Simulation summary

Heusler Co2MnGa in Fm-3m, Cd substituting for Ga, 1 in 8 by PBE (remark: doubtful) -> D(E) averaged from about 0.4 eV below to about 0.4 eV above EF 0.708 states/eV per atom, electron spin polarization in an energy window around EF 48.70 %
TlGaSSe, neutral S_Se center in a sheet, 36-atom supercell, elemental reference states by PET-MAD-S 1.6 (machine-learned potential) -> E_f -0.12 eV
(100) ordered W0.5Mo0.5Si2 surface in Cmmm, 9.1 Å thick film by PBE -> electron work function 4.28 eV
rock-salt lead monotelluride in Fm-3m by PBEsol -> shear modulus (VRH average) 27.12 GPa, VRH Young's modulus 67.76 GPa, C11 125.6 GPa, C12 4.71 GPa, C44 14.79 GPa, Hill-averaged Poisson ratio 0.249; vs observed: shear modulus = 21.1 GPa (300 K, from measured sound speeds, ultrasonic pulse-echo), Young's modulus = 56 GPa (cubic, polycrystal, 293 K), C11 = 107.95 GPa (single crystal, 303.2 K), C12 = 7.65 GPa (303.2 K, measured by Houston et al.), C44 = 13.22 GPa (rock salt, 300 K), Poisson's ratio = 0.256 (isotropic average of measured elastic constants)
hafnium monosilicide (HfSi) in P6_3/mmc, (11-20)-oriented surface, 5.6 Å thick film by PBE -> specific surface energy 1.79 J/m^2
Mg3ZnO4 in Cmmm, neutral Mg vacancy (site 1 of 2), 32-atom cell, from the pure elements by SevenNet-l3i5 (machine-learned potential) -> E_f 7.11 eV
BiSb3Se3Te3 in P1, neutral Se_Sb center (next to 3 Se and 3 Te), 30-atom supercell, elemental reference states by PET-OMat-S+D3(BJ) (machine-learned potential) -> E_f 1.11 eV
Cs2ZrI6 in Fm-3m, Ba substituting for Cs, 12.5% Ba by PBEsol (remark: doubtful: the result may have an error that comes from the set-up or the analysis) -> average nearest-neighbor distance at the 12-coordinate dopant site 3.972 Å
(010) Si4CGe3 surface in Cm, 9.2 Å thick film by r²SCAN+D3(BJ)-ATM (remark: doubtful: it includes the strain energy of another functional's geometry) -> specific surface energy 1.16 J/m^2
SnPt4Se10 in C2/m, two-dimensional crystal, layer number N = 1 by PBE+D3(BJ) -> ionization potential (IP) 5.38 eV
HgZrS3 in R-3c by PBEsol -> C13 65.39 GPa, C33 95.26 GPa, C44 27.50 GPa, Hill-averaged Poisson ratio 0.362, longitudinal sound velocity vl (polycrystalline) 4.606 km/s, aggregate shear-wave velocity VS 2.144 km/s
ordered In0.5Ga0.5P in Cm by PBEsol -> average volume per atom 22.7 A^3/atom
(100) YSc4N5 surface in C2/m, 18.6 Å thick film by PBE -> calculated band-gap energy 0.25 eV
In2Ga3AlAs6 in P3m1, neutral Ga_As center (site 4 of 6), 36-atom supercell by PBEsol (remark: doubtful: the moment doesn't fit the electron count, so bands are partly filled on this k-mesh) -> net spin magnetic moment per cell 0.875 μB, highest spin magnetic moment among all atomic sites 0.083 μB
tetragonal ferrous telluride by rev-vdW-DF2 -> average volume per atom 21.2 A^3/atom; vs observed: FeTe (P63/mmc): volume = 17.67 Å³/atom (diffraction)
Bi4O4TeSe in Cmmm by PBEsol+D3 (remark: doubtful: it includes the strain energy of another functional's geometry) -> enthalpy of formation -1.00 eV/atom
strontium titanium trioxide (SrTiO3) in Pm by TPSS -> calculated largest Eg near the Fermi energy 1.913 eV, calculated energy gap between occupied and unoccupied states 1.913 eV; vs observed: SrTiO3 (cubic perovskite): band gap = 3.3 eV (stated as direct at zone centre)
(11-20) CoNiSi4 surface in R-3m, 3.8 Å thick film by PBEsol -> specific surface energy 1.74 J/m^2
SnPt3S6Se2 in P3m1, Cl_Se center (site 2 of 2), substituted fraction x = 1/6 by PBE+D3(BJ) -> energy of substitution 0.59 eV
W2MoSi6 in Fmmm, neutral Mo_Si center (next to 1 Mo, 5 Si and 4 W), 27-atom supercell, elemental reference states by PBEsol -> E_f 3.74 eV
LiMg2Pt in R-3m, neutral Mg_Pt center, +2% biaxial strain in the (111) plane, 32-atom supercell by PBE -> D(E) averaged from about 0.4 eV below to about 0.4 eV above EF 0.365 states/eV per atom
Cu2TlS2 in I4/mmm by PBEsol -> D(E) averaged from about 0.2 eV below to about 0.2 eV above EF 0.536 states/eV per atom
InB2PAs2 in P3m1, Si_B center (next to 4 As), substituted fraction x = 1/8 by r²SCAN -> a-axis lattice constant 3.683 Å, lattice parameter c 9.230 Å, average nearest-neighbor distance at the 4-coordinate dopant site 2.381 Å, ΔV_atom/V_atom 4.154 %
ordered Ga0.5Al0.5P0.75As0.25 in Pmm2 by GW (G0W0 from PBE) -> calculated band-gap energy 2.03 eV
epsilon-cobalt monosilicide, Ge_Si center, substituted fraction x = 1/16 by PET-OMat-S (machine-learned potential) -> energy of substitution 0.99 eV
ordered Mg0.5Cd0.5Te in R3m, neutral Vac_Te center (next to 1 Cd and 3 Mg), 28-atom supercell, elemental reference states by PET-OMat-S (machine-learned potential) -> E_f 3.04 eV
LaY2LuO6 in Cm by PBE -> average volume per atom 14.3 A^3/atom
BiSbSTe2 in R3m, sheet, 1 layer by PBE+D3(BJ) (remark: doubtful) -> electron affinity χ 3.98 eV
niobium(IV) sulfide (NbS2) in P6_3/mmc, two-dimensional crystal, layer number N = 1 by LDA -> electron work function 6.29 eV
ordered W0.5Mo0.5S2 in Pm by PBE+D3(BJ) -> average volume per atom 17.3 A^3/atom
ZnCd2F2Br4 in I4/mmm by LDA (remark: doubtful) -> hole effective mass (harmonic mean over directions) 0.538 mₑ
ordered In0.5Al0.5Sb in R3m, neutral Sb_Al center, 28-atom supercell by PBEsol -> mean outward relaxation of the nearest neighbours around the defect 0.235 Å, maximum atomic displacement in the host lattice 0.307 Å